Computed values

Q: What does DFT-PBEsol give for rhombohedral potassium niobate (under biaxial strain of -2% in the (10-10) plane)?
A: The εs is 100.
Experiment gives unstrained KNbO3 (Amm2) a static permittivity of 700 (293 K, approximate value).

Task: estimate the DFT-PBEsol result for KHgTlCl6 (P312).
Answer: εs 9

Q: What does DFT-PBEsol give for scheelite-type potassium pertechnetate (under biaxial strain of +1.6% in the (001) plane)?
A: The εs is 6.

Q: What does GAM give for ScAlO3 (P21/m)?
A: The εs is 12.

Task: estimate the DFT-PBEsol result for CsRhS2 (R-3m) (remark: doubtful).
Answer: εs 14

Q: What does DFT-PBEsol give for NaAg2AlCl6 (R3)?
A: The εs is 9.

Q: What does DFT-PBEsol give for Ba2PbTiO6 (Fm-3m)?
A: The εs is 48.

Task: estimate the DFT-PBEsol result for ordered GaP0.4As0.4Sb0.2 (C2) (remark: doubtful).
Answer: εs 16

Q: What does DFT-PBEsol give for BaTiV2O8 (P-3m1)?
A: The εs is 21.

Task: estimate the DFT-PBEsol result for PbSb2O6 (P-31m) (+1.5% uniaxial strain along [1-100], other dimensions held).
Answer: εs 17

Q: What does DFT-r2SCAN give for BeZnSeTe (Pmm2) (-1% biaxial strain in the (010) plane)?
A: The εs is 9.

Task: estimate the DFT-PBEsol result for ordered Ga0.25Al0.75P (Pmm2) ((100) biaxial strain, ε∥ = +1.5%, ε⊥ = 0).
Answer: εs 11

Task: estimate the DFT-PBEsol result for SrSc2S4 (I422).
Answer: εs 13

Task: estimate the DFT-PBEsol result for La2Ti2O7 (P21).
Answer: εs 57
Measurements on it find a static permittivity of 50 (ceramic).

Q: What does DFT-PBEsol give for AlAgMo2O8 (P-3m1)?
A: The εs is 9.

Q: What does DFT-PBEsol give for InYAl2N4 (P3m1) (under biaxial strain of +3% in the (0001) plane)?
A: The εs is 13.

Task: estimate the DFT-PBEsol result for K2UO4 (potassium uranate) (I4/mmm) ((100) biaxial strain, ε∥ = +3%, ε⊥ = 0).
Answer: εs 16

Task: estimate the DFT-PBEsol result for MgPbSSe (R3m) (-1.2% uniaxial strain along [0001]) (remark: doubtful).
Answer: εs 39

Task: estimate the DFT-PBEsol result for SrZrTeO6 (P312).
Answer: εs 12

Q: What does DFT-r2SCAN give for scheelite-type rubidium perrhenate (under biaxial strain of +2% in the (100) plane)?
A: The εs is 5.

Q: What does DFT-PBEsol give for Cs5AuAs2 (R-3m) (remark: doubtful)?
A: The εs is 17.

Task: estimate the DFT-PBEsol result for BeO (beryllium oxide) (P42/mnm) ((001) biaxial strain, ε∥ = +1%, ε⊥ = 0).
Answer: εs 7
Experiment gives unstrained BeO (P63mc) a static permittivity of 7.35 (293 K, dielectric measurement at 2 MHz).

Q: What does DFT-PBEsol give for 36H-silicon carbide ((0001) biaxial strain, ε∥ = +1%, ε⊥ = 0)?
A: The εs is 11.
Experiment gives unstrained SiC (hexagonal (α), P63mc) a static permittivity of 10.

Q: What does DFT-PBEsol give for Y6MoO12 (R-3)?
A: The εs is 27.

Q: What does DFT-PBEsol give for Si2CO6 (C2) ((001) biaxial strain, ε∥ = +1.5%, ε⊥ = 0)?
A: The εs is 6.

Task: estimate the DFT-PBEsol result for BiNbO4 (I41/amd).
Answer: εs 88
Measurements on BiNbO4 (Pnna) find a static permittivity of 41 (ceramic, sintered at 920 C with ZnO-B2O3 aid, microwave frequency).

Q: What does DFT-PBEsol give for Ti2N2O (Cmc21)?
A: The εs is 12.

Q: What does DFT-PBEsol give for HgZn5S4Te2 (R3) (remark: doubtful)?
A: The εs is 12.

Task: estimate the DFT-PBEsol result for BaBiSbO6 (P312).
Answer: εs 11

Q: What does DFT-PBEsol give for 4H-GeC (P63mc) (-1.5% uniaxial strain along [0001])?
A: The εs is 11.

Q: What does DFT-PBEsol give for Ca2MgS3 (P-3m1)?
A: The εs is 13.

Task: estimate the DFT-PBEsol result for Ba2AlNbO6 (barium aluminum niobate) (Fm-3m).
Answer: εs 26